Calculated properties

- Ga2AsPS6Se2 (P1, No. 1): PBEsol mean electronic dielectric constant ε_∞ 6.798, static refractive index n(0) averaged over directions 2.607
- Ni2CuIn4 (I4/mmm, No. 139): r2SCAN+rVV10 cell volume per atom 17 Å^3/atom
- CaCo2Si2 (I4/mmm, No. 139), +1.2% biaxial strain in the (001) plane: HSE06 computed VBM–CBM gap 0.0 eV
- Zr2CoSi2 (Immm, No. 71), on the lattice of Zr2PdSi2: MACE-MPA-0 (machine-learned potential) (remark: without LO-TO splitting) highest Γ-point phonon frequency 280 cm-1
- Zr3WN4 (Pmm2): PET-OMat-S (machine-learned potential) Hill-averaged shear modulus G_H 140.9 GPa, aggregate Young's modulus Y (VRH) 359.5 GPa, ν_H 0.275, polycrystalline longitudinal elastic wave velocity v_l 7.016 km s⁻¹, aggregate shear-wave velocity V_S 3.906 km s⁻¹, Debye temperature derived from elastic moduli 573.1 K
- TiPdTe4 (P-3m1, No. 164), on the lattice of PtPdTe4: LDA highest spin magnetic moment among all atomic sites 0.016 μB
- Re2GaC (R3m, No. 160): PBEsol N(E) within ~0.2 eV of E_F 0.788 states/eV per atom, mean Fermi velocity ⟨v_F⟩ 3.605 10⁵ m/s
- nine-layer rhombohedral BaRuO3, -0.8% uniaxial strain along [0001]: r2SCAN+SOC N(E) within ~0.4 eV of E_F 0.585 states/eV per atom, total energy per atom referenced to zero strain 0.599 meV atom⁻¹, σ (uniaxial, tension positive) -1.799 GPa
- MoCu2Al (P2/m, No. 10): EAM (force field) cell volume per atom 15 Å^3/atom
- Sr2AgAs (R-3m): PBEsol hole effective mass (harmonic mean over directions) 0.265 m_e, Hill-averaged shear modulus G_H 15.21 GPa, aggregate Young's modulus Y (VRH) 38.45 GPa, C11 56.95 GPa, C12 17.71 GPa
- AgNaSn2Cl6 (R3, No. 146): PET-MAD-S 1.6 (machine-learned potential) formation energy -1.2 eV atom⁻¹
- CoMn3B2 (Fmm2, No. 42): r2SCAN+rVV10 magnetization M 1.3 Bohr magnetons per atom
- ordered Sr0.25Ca0.75S (P4/mmm, No. 123): HSE06 computed minimum direct band gap 3.414 eV
- CaCuF6 (R-3), -0.8% biaxial strain in the (0001) plane: r2SCAN spin polarization near the Fermi level 100 %, highest spin magnetic moment among all atomic sites 0.660 μB, total energy per atom referenced to zero strain 0.096 meV atom⁻¹, average in-plane stress (tensile positive) -0.322 GPa
- SrMoAsO6 (P312, No. 149): PBEsol cell volume per atom 13 Å^3/atom
- SrSiNb2O8 (C2/m, No. 12): SevenNet-0 (machine-learned potential) cell volume per atom 15 Å^3/atom
- ZrVC (Cmmm): r2SCAN+SOC N(E) within ~0.2 eV of E_F 0.622 states/eV per atom
- Pt3Pd (Cmmm, No. 65), on the lattice of Pt3Cu: HSE06 N(E) within ~0.2 eV of E_F 1.211 states/eV per atom, mean Fermi velocity ⟨v_F⟩ 4.129 10⁵ m/s
- HfIn2 (P4/mmm): HSE06 softest optical mode frequency at q = 0 (negative if unstable) 64.90 cm-1
- TiPt2Ga (P63/mmc, No. 194): HSE06 softest optical mode frequency at q = 0 (negative if unstable) 43.02 cm-1
- LiAuSn (P63/mmc, No. 194): LDA N(E) within ~0.2 eV of E_F 0.229 states/eV per atom
- ordered Mg0.75Zn0.25O (Cmmm, No. 65), -1% biaxial strain in the (001) plane: PBEsol softest optical mode frequency at q = 0 (negative if unstable) 160.5 cm-1, lattice thermal conductivity at 300 K, averaged over x, y and z 21.06 W m⁻¹ K⁻¹, average κ_L at 300 K (isotopically pure) 21.95 W m⁻¹ K⁻¹
- InGa2Al3As4Sb2 (Cm, No. 8), -3% uniaxial strain along [100]: HISS computed VBM–CBM gap 1.1 eV
- Mg6TeS5 (Cm, No. 8): HSE06 (remark: doubtful: it includes the strain energy of another functional's geometry) mixing energy relative to MgTe and MgS in the F-43m structure 25.19 meV atom⁻¹
- PdCuGa2 (Fm-3m): r2SCAN softest optical mode frequency at q = 0 (negative if unstable) 107.0 cm-1
- AgZn2Al (Pmmn): r2SCAN electron-phonon interaction constant lambda 0.361, electron mean free path at 300 K 16.02 nm
- TiAgAl3 (P3m1, No. 156): PBEsol C33 181.2 GPa, C44 32.17 GPa, unscreened plasma energy averaged over polarisation directions 4.256 eV, intraband plasma frequency ω_p (E ∥ ab) 3.664 eV, intraband plasma frequency ω_p (E ∥ c) 5.243 eV, bulk resistivity × MFP, directional mean 12.28 10⁻¹⁶ Ω m²
- ordered SrTe0.25Se0.75 (P4/mmm, No. 123): PBEsol hole effective mass (harmonic mean over directions) 0.366 m_e, Hill-averaged shear modulus G_H 26.79 GPa, aggregate Young's modulus Y (VRH) 66.31 GPa, C11 75.71 GPa, C12 36.90 GPa
- MgZn5CdO7 (Cm): PBEsol computed VBM–CBM gap 0.6 eV
- Ti4ZnInN2 (P-6m2, No. 187), -3% uniaxial strain along [1-100], other dimensions held: PET-MAD-S 1.6 (machine-learned potential) (remark: without LO-TO splitting) highest Γ-point phonon frequency 619 cm-1
- CaMgTe2 (R-3m, No. 166), -3.6% biaxial strain in the (0001) plane, other dimensions held: ωB97X computed minimum direct band gap 7.679 eV
- Mg2PN3 (Cmc21, No. 36), +1% biaxial strain in the (100) plane: TM computed VBM–CBM gap 3.6 eV [experimental value: unstrained Mg2PN3 (Cmc21): band gap 5.3 eV (powder, N K-edge X-ray emission and absorption spectroscopy)]